Calculated properties

When triclinic Y4Al3GaO12 (P-1) is calculated with r2SCAN, the volume is 10.4 Å3/atom.
We ran HSE06 on monoclinic Al2Te5 (C2/m) and found that its electronic density of states near the Fermi level (within about 0.2 eV) is 0.358 states/eV per atom.
When orthorhombic InGa4P3Sb2 (Imm2) (-0.8% uniaxial strain along [001]) is calculated with HSE06, the maximum distance from In to its first-shell neighbors is 2.741 Å and the average Poisson strain is 0.252 %.
We ran PBEsol on tetragonal TiNbSi2As2 (P4mm) and found that its single-crystal elastic constant C33 is 311.6 GPa, its single-crystal elastic constant C44 is 102.2 GPa, its ν_VRH is 0.205, its longitudinal wave velocity of the polycrystalline aggregate is 6.988 km/s, its vt (polycrystal) is 4.258 km/s and its θD from elastic constants is 560.7 K.
We ran SCAN+rVV10 on orthorhombic Fe5Ge (Cmmm) and found that its magnetic moment is 2.16 Bohr magnetons per atom.
We ran PBEsol on orthorhombic CoAgCuAl (Pmmm) (on the lattice of PtAgCuAl) and found that its electronic density of states near the Fermi level (within about 0.2 eV) is 0.617 states/eV per atom, its ⟨vF⟩ is 2.751 10⁵ m/s and its max. atomic spin moment ms is 0.000 μB.
We ran SCAN on γ-MoC (P-6m2) (+2% uniaxial strain along [1-100], other dimensions held) and found that its electronic density of states near the Fermi level (within about 0.2 eV) is 0.202 states/eV per atom, its ⟨vF⟩ is 5.706 10⁵ m/s, its strain energy per atom is 8.879 meV/atom and its uniaxial stress (tension positive) is 12.36 GPa.
We ran SevenNet-0 (machine-learned potential) on monoclinic Tl2Cu2HfSe4 (C2/m) and found that its volume is 24.0 Å3/atom.
We ran LDA on trigonal TiW2S2Se4 (P3m1) and found that its electronic density of states near the Fermi level (within about 0.2 eV) is 0.263 states/eV per atom.
We ran PBEsol on rhombohedral IrRhNi2Al4 (R-3m) and found that its single-crystal elastic constant C33 is 352.1 GPa, its single-crystal elastic constant C44 is 40.07 GPa, its ν_VRH is 0.410, its longitudinal wave velocity of the polycrystalline aggregate is 5.382 km/s, its vt (polycrystal) is 2.103 km/s and its θD from elastic constants is 304.6 K.
When unstrained TiB2 (P6/mmm) is measured, a = 3.03 Å. When unstrained TiB2 (hexagonal, P6/mmm) is measured, the density is 4520 kg/m³, or 4.52 g/cm³. We ran r2SCAN on AlB2-type TiB2 (P6/mmm) (+2.4% uniaxial strain along [11-20]) and found that its cell parameter a is 3.040 Å, its unit-cell parameter c is 3.207 Å, its mass density is 4.440 g/cc, its average nearest-neighbor distance is 1.954 Å, its distance from titanium to the closest atom in its first coordination shell is 2.368 Å and its maximum distance from Ti to its first-shell neighbors is 2.394 Å.
Experiment gives Bi3Se4 (R-3m) a volume of 29.67 Å³/atom (diffraction). We ran rev-vdW-DF2 on rhombohedral Bi3Se4 (R-3m) and found that its volume is 29.1 Å3/atom.
When monoclinic Ga3B2N4Sb (Cm) is calculated with r2SCAN, the mass density is 4.707 g/cc, the average nearest-neighbor distance is 1.787 Å, the cell parameter a is 13.59 Å, the lattice parameter b is 2.768 Å, the unit-cell parameter c is 10.16 Å and the β (conventional cell) is 131.0 °.
We ran r2SCAN on rhombohedral CdZn3GeO6 (R3m) and found that its mass density is 6.051 g/cc, its average nearest-neighbor distance is 1.975 Å, its cell parameter a is 3.267 Å, its unit-cell parameter c is 42.51 Å and its average nearest-neighbor distance at the 7-coordinate Ge site is 2.055 Å.
When triclinic GaB4As3PSb (P1) (+1% biaxial strain in the (100) plane) is calculated with HSE06, the calculated band gap Eg is 1.53 eV.
We ran PET-MAD-S 1.6 (machine-learned potential) on monoclinic Li2Se2SbPS2 (Pm) and found that its ΔHf is -0.69 eV atom⁻¹.